At the r2SCAN meta-GGA level, tetragonal SiS2 [I-42d] (-1.5% biaxial strain in the (001) plane) shows a volume of 22 Å^3/atom. As measured, unstrained SiS2 (I-42d) has a volume of 21.34 Å³/atom (diffraction).

According to r2SCAN meta-GGA, Na [Im-3m] (at 2 GPa) has a volume of 31 Å^3/atom. Experiment gives Na (Im-3m) at ambient pressure a volume of 37.71 Å³/atom (5 K, diffraction).

According to PBEsol+SOC, fcc Ag (ε_biax = -1.5% in the (001) plane) (remark: doubtful: the k-mesh, or the interpolation on it, may be too coarse) has a volume of 16 Å^3/atom. In the lab, unstrained Ag (Fm-3m) shows a volume of 16.87 Å³/atom (diffraction).

According to DFT (PBEsol), B20 PtAl [P213] has a volume of 14 Å^3/atom.

According to PET-OMAD-S (machine-learned potential), Ru3OsAl8 intermetallic [Immm, orthorhombic] has a volume of 14 Å^3/atom.

At the DFT (PBE) level, B1 CTi (uniaxial strain ∥ [111]: -1.5%) shows a volume of 10 Å^3/atom. As measured, unstrained CTi (Fm-3m) has a volume of 10.13 Å³/atom (diffraction).

According to PET-MAD-S 1.6 (machine-learned potential), wurtzite AlN [P63mc, hexagonal] has a volume of 10 Å^3/atom. Experimentally, it has a volume of 10.43 Å³/atom (diffraction).

According to DFT (PBEsol), face-centered cubic Li has a volume of 20 Å^3/atom. When it is measured, the volume is 21.35 Å³/atom (diffraction).

At the DFT (PBEsol) level, ClF3Na4 [Pm-3m, cubic] shows a volume of 15 Å^3/atom.

According to DFT (PBEsol), K2Te (potassium telluride) [Fm-3m, cubic] (ε_biax = +1% in the (001) plane) has a volume of 44 Å^3/atom. In experiments on unstrained K2Te (Fm-3m), the volume is 45.15 Å³/atom (diffraction).

According to DFT-LDA, V3Rh [Pm-3n] has a volume of 13 Å^3/atom. In experiments on V3Rh (Pm-3n), the volume is 13.54 Å³/atom (diffraction).

At the PBE+D3(BJ) level, MgO (magnesium oxide) [Fm-3m, cubic] (ε_biax = -1% in the (111) plane) shows a volume of 9 Å^3/atom. Measurements on unstrained MgO (Fm-3m) find a volume of 9.34 Å³/atom (diffraction).

At the r2SCAN meta-GGA level, YScIn2N4 (yttrium scandium indium nitride) [R-3m, rhombohedral] shows a volume of 13 Å^3/atom.

According to DFT (PBE), zinc-blende InSb has a volume of 36 Å^3/atom. When it is measured, the volume is 34.12 Å³/atom (diffraction).

According to DFT (PBEsol), B1 CaS has a volume of 22 Å^3/atom. In the lab, CaS (Fm-3m) shows a volume of 23.03 Å³/atom (diffraction).

According to PET-OMAD-S (machine-learned potential), La4PSe3 [Pm-3m, cubic] has a volume of 27 Å^3/atom.

According to DFT (PBEsol), ordered CdS0.5Te0.5 [R3m, rhombohedral] has a volume of 29 Å^3/atom.

According to PET-OMat-S (machine-learned potential), HfVN2 (hafnium vanadium nitride) [R3m, rhombohedral] has a volume of 13 Å^3/atom.

At the DFT (PBEsol) level, zinc-blende HgSe (at p = 2 GPa) shows a volume of 28 Å^3/atom. In the lab, HgSe (F-43m) at ambient pressure shows a volume of 28.15 Å³/atom (diffraction).

According to DFT-LDA, Nowotny–Juza LiPZn has a volume of 15 Å^3/atom. When it is measured, the volume is 16.08 Å³/atom (diffraction).

At the SevenNet-l3i5+D3(BJ) (machine-learned potential) level, 2H-SnS2 [P-3m1] (-2.25% uniaxial strain along [1-100]) shows a volume of 22 Å^3/atom.

According to SevenNet-l3i5+D3(BJ) (machine-learned potential), zinc-blende InP [F-43m] (+1.2% uniaxial strain along [111]) has a volume of 26 Å^3/atom. Measurements on unstrained InP (F-43m) find a volume of 25.41 Å³/atom (diffraction).

At the CHGNet 0.3.0 (machine-learned potential) level, NbW intermetallic [Pm-3m, cubic] (1/1 superlattice) shows a volume of 17 Å^3/atom.

At the PW91+SOC level, ordered Sc0.5In0.5N [P-4m2, tetragonal] shows a volume of 15 Å^3/atom.